According to DFT-HSE06, Ti2Co3NiSi4 in C222 has a volume per atom of 12.4 Å³ per atom.
According to MACE-MPA-0 (machine-learned potential), HfSiO4 in I41/amd (+1% biaxial strain in the (001) plane) has a volume per atom of 11.2 Å³ per atom. Measurements on unstrained HfSiO4 (I41/amd) find a volume of 10.73 Å³/atom (diffraction).
According to DFT-PBEsol, Pt$_2$ZnSn$_4$ in R-3m has a volume per atom of 21.5 Å³ per atom.
According to DFT-PBEsol, V$_5$Al$_2$C$_3$ in R-3m has a volume per atom of 11.1 Å³ per atom.
At the PET-OMat-S (machine-learned potential) level, Ba$_3$As$_2$Si$_2$ in Immm shows a volume per atom of 30.7 Å³ per atom.
At the DFT-r2SCAN level, Ta2W7 in P-3m1 shows a volume per atom of 16.3 Å³ per atom.
At the DFT-PBEsol level, ordered AlP$_{0.2}$As$_{0.8}$ in R-3m (+1.2% uniaxial strain along [0001]) shows a volume per atom of 17.7 Å³ per atom.
According to SevenNet-l3i5+D3(BJ) (machine-learned potential), C$_6$H$_{16}$ClIN$_2$Zn in C2/c (at 2 GPa) has a volume per atom of 9.0 Å³ per atom. In experiments on C6H16ClIN2Zn (C2/c) at ambient pressure, the volume is 10.90 Å³/atom (100 K, diffraction).
According to WC, HgCuBrI in P3m1 has a volume per atom of 30.6 Å³ per atom.
According to DFT-HSE06, CoCu$_2$Al$_4$ in R-3m (remark: doubtful) has a volume per atom of 13.9 Å³ per atom.
At the PET-MAD-S 1.6+D3(BJ) (machine-learned potential) level, GeS$_2$ in P4$_2$/nmc shows a volume per atom of 22.4 Å³ per atom. Measurements on GeS2 (I-42d) find a volume of 22.88 Å³/atom (diffraction).
According to SevenNet-l3i5 (machine-learned potential), LiNbO3-type LiTaO$_3$ has a volume per atom of 10.9 Å³ per atom. As measured, it has a volume of 10.57 Å³/atom (293 K, diffraction).
According to PET-OMat-S (machine-learned potential), Ti$_2$Fe in I4/mmm (+1% biaxial strain in the (110) plane) has a volume per atom of 14.3 Å³ per atom.
According to PET-OMat-S (machine-learned potential), CrSe in Cmcm has a volume per atom of 19.6 Å³ per atom. As measured, CrSe (P63/mmc) has a volume of 17.97 Å³/atom (diffraction).
At the SevenNet-0+D3(BJ) (machine-learned potential) level, ordered Ga$_{0.25}$Al$_{0.75}$As$_{0.5}$P$_{0.5}$ in Pm shows a volume per atom of 21.5 Å³ per atom.
According to DFT (LDA), AgAl$_3$Bi$_2$Se$_2$ in P-4m2 (at 3 GPa) has a volume per atom of 25.8 Å³ per atom.